First-principles data

* VRb2F2Cl4 (C2/m), (110) facet, 11.2 Å thin film: DFT (r2SCAN) largest spin moment on one atom 0.800 μB
* CrSnO2 (P63/mmc), Cu substituting for Cr, 1 in 8: DFT-PBEsol largest spin moment on one atom 2.545 μB
* H4CoO2Br2 (C2/m): DFT (LDA) largest spin moment on one atom 2.407 μB
* chromium antimony trisulfide (Pnma), (001) facet, 12.5 Å thin film: HSE12 largest spin moment on one atom 3.032 μB
* FeRaLiF6 (P312): AM05+U largest spin moment on one atom 4.491 μB
* UNCl (P4/nmm): PBEsol+U+SOC largest spin moment on one atom 1.408 μB, largest orbital moment on one atom, in size 1.319 μB
* Mn2PbBr6 (C2/m), 2D sheet, number of layers: 1: r²SCAN+rVV10 largest spin moment on one atom 4.518 μB
* copper(II) tantalate (Imm2): vdW-DF2 largest spin moment on one atom 0.570 μB
* Gd2SCl4 (C2/c): DFT (r2SCAN) largest spin moment on one atom 6.765 μB
* TiVSn2S8 (P2/m), sheet, 2 layers: HSE06+D3(BJ) largest spin moment on one atom 1.047 μB
* rhombohedral BiFeO3 (R3c): DFT (LDA) largest spin moment on one atom 3.514 μB [measured: ordered moment = 4.11 μB (rhombohedrally distorted perovskite, single crystal, for Fe)]
* MnLiSb (P4/nmm): DFT (r2SCAN) largest spin moment on one atom 4.345 μB
* MnK3H5 (I4/mcm): DFT-PBEsol (remark: not the ground state) largest spin moment on one atom 3.432 μB
* TiCsTe2 (C2/c): DFT (r2SCAN) largest spin moment on one atom 0.969 μB
* Cu3K2Ge5O14 (P-1): DFT (r2SCAN) largest spin moment on one atom 0.690 μB
* SnFeMnF6 (C2): HISS largest spin moment on one atom 4.473 μB
* FrCoF3 (P63/mmc): DFT (r2SCAN) largest spin moment on one atom 2.673 μB
* Rb2H2SeO2Cl4 (Cmc21), N substituting for O (3-fold site), 1 in 8: r²SCAN+D3(BJ)-ATM (remark: doubtful: the cell's symmetry or starting geometry may have kept it from a lower structure) largest spin moment on one atom 0.172 μB
* RbFeS2 (Immm): MS0 largest spin moment on one atom 3.322 μB [measured: RbFeS2 (C2/c): ordered moment = 1.83 μB (for Fe, moment slightly tilted from chain axis)]
* GdCuO3 (Pnma), (100) surface, 9.4 Å film: HISS largest spin moment on one atom 6.939 μB
* beta-aluminum titanate, Te dopant on an Al site, 1 in every 12 substituted: DFT (r2SCAN) largest spin moment on one atom 0.554 μB
* Sn2Ni2BaO7 (I4/mmm): DFT (r2SCAN) (remark: not the ground state) largest spin moment on one atom 1.695 μB
* CuRaB2O5 (C2): DFT-PBEsol largest spin moment on one atom 0.595 μB
* neodymium oxysulfide (P-3m1): sX-LDA largest spin moment on one atom 2.680 μB
* In5Cu10B5AsS19 (P1): r²SCAN+rVV10 largest spin moment on one atom 0.146 μB
* BiMnO4, film with its surfaces parallel to the (110) planes, slab thickness of about 8 Å, surface indexed in the ordered cell: DFT (r2SCAN) largest spin moment on one atom 2.446 μB
* WFeO4Cl (P4/nmm), 2D sheet, layer count 2: hybrid DFT (HSE06) (remark: not the ground state) largest spin moment on one atom 4.181 μB
* FePdCl4 (I-4): DFT (r2SCAN) largest spin moment on one atom 3.676 μB
* matlockite-type gadolinium oxychloride, (100) facet, 7.8 Å thin film: DFT (r2SCAN) largest spin moment on one atom 6.923 μB
* PrLiO2 (P21/c), (010) facet, 6.0 Å thin film: DFT-PBEsol largest spin moment on one atom 1.757 μB
* wurtzite-stannite MnCu2SiSe4: TM largest spin moment on one atom 4.260 μB
* tetragonal molybdenum dioxide, (110) facet, 13.1 Å thin film: HISS largest spin moment on one atom 1.536 μB